crystal  space group  case  observed  method  remark  result
ordered LiZn0.25Cd0.75P  P-43m  -  -  PET-OMAD-S+D3(BJ) (machine-learned potential)  -  formation energy -0.49 eV per atom
monoclinic NiP2  C2/c  (001) surface, 7.3 Å film  bulk NiP2 (monoclinic, C2/c): band gap = 0.5 eV (polycrystal, thermal gap extrapolated to 0 K, resistivity vs temperature)  HSE06  doubtful  computed band gap 0.00 eV
Ta2NbVO10  Pm  -  -  r2SCAN  -  density 4.822 g/cm³; mean distance to the nearest neighbour 1.816 Å; lattice constant a 5.438 Å; lattice constant b 3.492 Å; lattice constant c 12.07 Å; β of the conventional cell 91.19 °
(11-20) WC-type NbN surface  P-6m2  d_slab = 5.9 Å  NbN (phase not stated): work function = 3.92 eV  PBEsol  -  work function 4.09 eV
LiNCO  Cm  -  -  SCAN  doubtful  hole mass (harmonic mean over directions) 2.123 m_e
Zn6As2PBr3  P1  -  -  PBEsol  -  formation energy -0.36 eV per atom
(101) MoN surface  I4/mmm  d_slab = 5.5 Å  -  LDA  -  density of states within about 0.2 eV of the Fermi level 0.812 states/eV per atom
(110) CdTe surface  -  d_slab = 13.9 Å  ionisation energy = 5.78 eV ((110) face, photothreshold)  PBEsol  -  ionization energy 5.24 eV
InAl2BP4  P3m1  neutral V_Al center (site 2 of 2), periodic cell with 32 atoms  -  r2SCAN  doubtful: the moment doesn't fit the electron count, so bands are partly filled on this k-mesh  computed gap between filled and empty levels 0.000 eV
ordered Mg0.8Cd0.2S  I-4m2  -  -  PET-OMAD-S (machine-learned potential)  -  bulk modulus 57 GPa
TaNb2MoAl12  Pmmm  Ge substituting for Al (site 6 of 6), 4.17% Ge  -  r2SCAN  -  lattice constant a 3.838 Å; lattice constant b 7.615 Å; lattice constant c 8.467 Å; mean distance from the doped site to its 12 nearest neighbours 2.826 Å; change in volume per atom -0.031 %
Sc2AlN3  Immm  -  -  mBJ  -  electron effective mass 0.43 electron masses
BiSbN2F2  C2/c  sheet, 2 layers  -  LDA  -  cleavage energy 0.42 J/m²
ordered W0.5Mo0.5Se2  Pmma  2D form, 1 ML  -  SevenNet-0+D3(BJ) (machine-learned potential)  -  cleavage energy 0.55 J/m²
ordered HfSi0.5Ge0.5O4  P-1  -  -  PBE  -  hole mass (harmonic mean over directions) 1.971 m_e
(0001) hexagonal Na3Bi surface  P63/mmc  d_slab = 14.0 Å  -  PET-MAD-S 1.6 (machine-learned potential)  -  surface energy 0.36 J/m²
ordered In0.5Ga0.5S  R3m  -  -  PBE+D3(BJ)  -  elastic constant C13 11.75 GPa; elastic constant C33 37.59 GPa; elastic constant C44 12.14 GPa; Poisson's ratio (Hill average) 0.240
K2NaAlF6  Fm-3m  -  a = 8.122 Å (cubic elpasolite), density = 2.99 g/cm³ (elpasolite, given as specific gravity)  r2SCAN  -  lattice constant a 8.084 Å; density 3.045 g/cm³; mean distance to the nearest neighbour 2.065 Å; shortest distance between two atoms 1.812 Å
rock-salt PbSe  -  -  volume = 28.45 Å³/atom (120 K, diffraction)  PBEsol  -  volume 28.5 Å³ per atom
(110) TiN surface  -  d_slab = 9.0 Å  -  MS2  -  density of states within about 0.2 eV of the Fermi level 0.378 states/eV per atom
Ti4ZnSnN2  P-6m2  neutral V_N center, 32-atom cell, μi = μi(pure element)  -  LDA  -  formation energy 5.31 eV
(100) TiWO5 surface  Pmn21  d_slab = 3.8 Å  -  r2SCAN  -  computed band gap 3.08 eV
(0001) alpha-Ga2O3 surface  R-3c  d_slab = 4.5 Å  -  PBEsol  -  ionization energy 6.20 eV
Bi4V4O15Cl  P1  -  -  PBE0  doubtful  computed widest gap near the Fermi level 3.305 eV